compound  symmetry  case  method  remark  result  observed
Mn<sub>6</sub>BGe<sub>2</sub>  P-62m  +0.5% [11-20] uniaxial strain  SevenNet-l3i5 (machine-learned potential)  doubtful: it relaxed to a cell whose proportions differ from the given one's by over 8%  average volume per atom 11 Å³/atom  -
Nb2RuAl3  P63/mmc  -  HSE06  -  near-Fermi-level density of states (DOS, window half-width ≈ 0.4 eV) 0.494 states/eV per atom  -
ordered Sn<sub>0.75</sub>Ge<sub>0.25</sub>Se  R3m  +1% [0001] uniaxial strain  LDA  -  strain energy E<sub>s</sub> 0.254 meV atom⁻¹; uniaxial stress (+ tensile, − compressive) 0.323 GPa  -
Fe-Pt compound Fe<sub>3</sub>Pt  Cmmm  lattice parameters set to Fe<sub>3</sub>Ni values  SCAN  -  near-Fermi-level density of states (DOS, window half-width ≈ 0.2 eV) 0.754 states/eV per atom; average v<sub>F</sub> 3.813 10⁵ m/s; spin polarization P close to the Fermi level -20.59 %; largest single-site spin moment (m<sub>max</sub>) 2.700 μ_B  unstrained Fe3Pt (Pm-3m): ordered moment = 2.7 μB (for Fe)
In<sub>2</sub>Al<sub>3</sub>N<sub>3</sub>P<sub>2</sub>  R3m  -  SevenNet-0 (machine-learned potential)  doubtful: it relaxed to a cell whose proportions differ from the given one's by over 8%  G<sub>VRH</sub> 21.29 GPa; modulus of elasticity (Hill average) 58.71 GPa; elastic constant C<sub>11</sub> 100.5 GPa; elastic constant C<sub>12</sub> 45.37 GPa; elastic constant C<sub>13</sub> 90.80 GPa; elastic constant C<sub>33</sub> 183.0 GPa  -
lutetium polonide  Fm-3m  -  vdW-DF  -  computed E<sub>g</sub> 0.0 eV  -
ordered LaP<sub>0.5</sub>As<sub>0.5</sub>  P4/mmm  -  PBEsol  -  elastic constant C<sub>33</sub> 175.8 GPa; elastic constant C<sub>44</sub> 30.51 GPa; ν<sub>H</sub> 0.252; speed of sound (longitudinal, polycrystalline) 4.816 km/s; transverse acoustic velocity v<sub>T</sub> in polycrystalline form 2.773 km/s; Debye temperature (elastic) 303.4 K  -
Fe5Ni6Si  C2/m  -  PBEsol+DMFT  -  computed E<sub>g</sub> 0.0 eV  -
Pb<sub>2</sub>LiCuS<sub>2</sub>F<sub>2</sub>  P-4m2  -2.4% equibiaxial strain in (001)  TASK  -  computed E<sub>g</sub> 2.0 eV  -
Nb-Ru-Mo compound NbRuMo<sub>6</sub>  P4/mmm  -  PBEsol  -  average volume per atom 15 Å³/atom  -
cubic BaZrO3  Pm-3m  started as Pm-3m  PBEsol  -  static k value 72  static permittivity = 43 (cubic perovskite)
CoRhF6  R-3  -  PBEsol  -  ΔE<sub>f</sub> -1.7 eV per atom  -
Ba-Ni-Al compound Ba<sub>2</sub>NiAl  R3m  lattice parameters set to Ba<sub>2</sub>PtAl values  r²SCAN  -  average distance from each atom to its closest neighbor 2.974 Å; mean distance d<sub>avg</sub> of the 3 nearest atoms from the Ni site 2.561 Å  -
rubidium lead selenide (Rb<sub>2</sub>PbSe<sub>2</sub>)  Ibam  lattice parameters set to Rb<sub>2</sub>PbTe<sub>2</sub> values  HSE06  -  computed lowest direct bandgap 2.127 eV; orientationally averaged effective hole mass (harmonic average) 2.339 m0  -
copper gallium selenide  Ibam  -  HSE06+D3  -  effective mass of electrons 0.43 m0  -
LaSiBi<sub>2</sub>  P4/mmm  -  r²SCAN  -  ΔE<sub>f</sub> -0.3 eV per atom  -
barium zinc oxide (BaZn<sub>2</sub>O<sub>3</sub>)  Immm  -  LDA  without LO-TO splitting  highest phonon wavenumber at q = 0 (without LO–TO splitting) 580 cm-1  -
orthorhombic URe<sub>2</sub>  -  +3% equibiaxial strain in (001)  HSE06  -  computed E<sub>g</sub> 0.0 eV  -
SrMg<sub>3</sub>Ge<sub>8</sub>O<sub>20</sub>  Pm  -  PBEsol  -  strong optical absorption onset E<sub>onset</sub> at 10 μm⁻¹ 4.261 eV; reflectance R at λ = 589 nm 11.98 %; refractive index n (λ = 589 nm) 2.059; extinction coefficient k at 589 nm 0.000; refractive index n (λ = 193 nm) 2.198; extinction coefficient k at 193 nm 0.588  -
Co-In-Al compound CoInAl<sub>2</sub>  Cmcm  -  MACE-MPA-0 (machine-learned potential)  doubtful: it relaxed to a cell whose proportions differ from the given one's by over 8%  average volume per atom 16 Å³/atom  -
C<sub>18</sub>H<sub>4</sub>F<sub>4</sub>N<sub>4</sub>S<sub>4</sub>  P-1  at p = 1 GPa  HSE06+D3  -  computed E<sub>g</sub> 1.8 eV  -
CN2V3W  Imm2, No. 44  (010) biaxial strain, ε = +2.4%  r²SCAN  -  average volume per atom 10 Å³/atom  -
Ba-Zn-Al-Ga compound BaZnAlGa<sub>2</sub>  Imm2  -  PBEsol  -  near-Fermi-level density of states (DOS, window half-width ≈ 0.2 eV) 0.356 states/eV per atom; G<sub>VRH</sub> 36.84 GPa; modulus of elasticity (Hill average) 90.64 GPa; ν<sub>H</sub> 0.230; speed of sound (longitudinal, polycrystalline) 4.290 km/s; transverse acoustic velocity v<sub>T</sub> in polycrystalline form 2.539 km/s  -
Ta5Al2C3  R-3m  -  r²SCAN  -  near-Fermi-level density of states (DOS, window half-width ≈ 0.2 eV) 0.174 states/eV per atom  -
Ta3Co4Al  P4/mmm  -  MACE-MPA-0 (machine-learned potential)  without LO-TO splitting  highest phonon wavenumber at q = 0 (without LO–TO splitting) 352 cm-1  -
magnesium metaphosphate  P-31m  -  MACE-MPA-0 (machine-learned potential)  -  minimum optical phonon frequency ω<sub>min</sub> at the Γ point (imaginary modes negative) 275.7 cm-1  -
ruthenium gold fluoride (RuAuF<sub>6</sub>)  R-3m  -  PBEsol  -  average volume per atom 13 Å³/atom  -
HgSnGePAs  Pm  -  r²SCAN  -  mean distance d<sub>avg</sub> of the 4 nearest atoms from the Hg site 2.949 Å  -
Ti-Fe-In compound TiFe<sub>4</sub>In  F-43m  -  r2SCAN+rVV10  doubtful  computed E<sub>g</sub> 0.0 eV  -
cubic cadmium(II) sulfide  F-43m  -  r²SCAN  -  average volume per atom 25 Å³/atom  volume = 24.81 Å³/atom (diffraction)
Pd-Zn-In compound PdZnIn<sub>4</sub>  P4/mmm  -  r²SCAN  -  ΔE<sub>f</sub> -0.3 eV per atom  -
Zr-Ag-Ni-In compound Zr<sub>2</sub>AgNi<sub>3</sub>In<sub>2</sub>  P-4m2  +3% [001] uniaxial strain  r²SCAN  -  avg. transverse strain ε<sub>T</sub> -1.205 %  -